Calculations on A-type lanthana (112̄0) (5.9 Å film) with r²SCAN yield an electron affinity (EA) of 1.0 eV. When La2O3 (P-3m1) is measured, the electron affinity is 1.9 eV.
Calculations on a sheet of SnSb₂Te₄ in R3̄m, rhombohedral (1 layer) with LDA yield an electron affinity (EA) of 4.5 eV.
With GGA-PBE, we obtain for HfSiC₂ (112̄0) in R3m, rhombohedral (9.9 Å film) an electron affinity (EA) of 2.9 eV.
With LDA, we obtain for a sheet of β-InSe in P63/mmc (2 layers) an electron affinity (EA) of 5.0 eV. In the lab, InSe (layered, R3m) shows an electron affinity of 4.45 eV (few layers).
Calculations on the (100) surface of scandium yttrium nitride Sc₄YN₅ in C2/m, monoclinic (14.1 Å film) with r²SCAN yield an electron affinity (EA) of 3.3 eV.
With LDA, we obtain for a sheet of cadmium(II) iodide (CdI₂) in R3m, rhombohedral (2 layers) an electron affinity (EA) of 4.3 eV.
Calculations on the (11-20) surface of 15R-ZnS in R3m (5.7 Å film) with LDA yield an electron affinity (EA) of 3.6 eV. In experiments on ZnS (phase not stated), the electron affinity is 3.9 eV (300 K).
With GGA-PBE, we obtain for the (001) surface of Si in Ia-3 (10.0 Å film, hydrogen-capped) an electron affinity (EA) of 3.9 eV.
Calculations on the (100) surface of Ba2CdAs2 in Cmc21 (6.8 Å film) with WC yield an electron affinity (EA) of 2.7 eV.
With WC, we obtain for the (110) surface of chalcopyrite CuGaSe2 in I-42d (7.9 Å film) an electron affinity (EA) of 3.9 eV. As measured, CuGaSe2 (I-42d) has an electron affinity of 4 eV.
With GGA-PBE, we obtain for ordered Ga₀.₅Al₀.₅Sb₀.₂₅As₀.₇₅ (112̄0) in R3m, rhombohedral (8.3 Å film) an electron affinity (EA) of 4.0 eV.
With HSE, we obtain for RuSeTe (100) in Pmn2₁, orthorhombic (9.9 Å film) (remark: doubtful: the step to a band edge, which was taken from another method's bands, may not hold here) an electron affinity (EA) of 4.7 eV.
With r²SCAN, we obtain for Y₃C₂I (112̄0) in P3̄m1, trigonal (5.6 Å film) an electron affinity (EA) of 2.9 eV.
Calculations on the (111) surface of cesium hexaiodostannate (Cs₂SnI₆) in Fm3̄m, cubic (7.0 Å film) with AM05 yield an electron affinity (EA) of 4.9 eV.
Calculations on a (001) film of silver(I) chloride (AgCl) (about 11 Å thick, with Na for the outermost Ag) with HSE yield an electron affinity (EA) of 2.4 eV.
Calculations on ordered ScTa₀.₅Nb₀.₅O₄ (001) in Immm, orthorhombic (10.3 Å film) with GGA-PBEsol yield an electron affinity (EA) of 5.0 eV.
With WC, we obtain for ordered Al₀.₇₅In₀.₂₅N (010) in Cm, monoclinic (8.0 Å film) an electron affinity (EA) of 3.8 eV.
With GGA-PBE, we obtain for ordered AlP₀.₅As₀.₅ (110) in Pmn2₁, orthorhombic (3.4 Å film) an electron affinity (EA) of 2.9 eV.
With LDA, we obtain for a sheet of Sn2SiGeSe4S4 an electron affinity (EA) of 6.0 eV.
Calculations on ordered In₀.₅Al₀.₅Sb (112̄0) in P3m1, trigonal (9.1 Å film) with HSE yield an electron affinity (EA) of 3.7 eV.
With GGA-PBE, we obtain for the (100) surface of Te8S in C2 (11.0 Å film) (remark: doubtful: the k-points may have missed a band edge, or a crossing of bands) an electron affinity (EA) of 3.8 eV.
With r²SCAN+rVV10, we obtain for a sheet of zirconium tin sulfide Zr₃SnS₈ in P3̄m1, trigonal (3 layers) an electron affinity (EA) of 6.6 eV.
With GGA-PBEsol, we obtain for the (010) surface of In5P2AsSb2 in Cm (8.7 Å film) an electron affinity (EA) of 3.9 eV.
Calculations on a sheet of 3R-tungsten disulphide (4 layers) with r²SCAN+rVV10 (remark: doubtful) yield an electron affinity (EA) of 4.0 eV.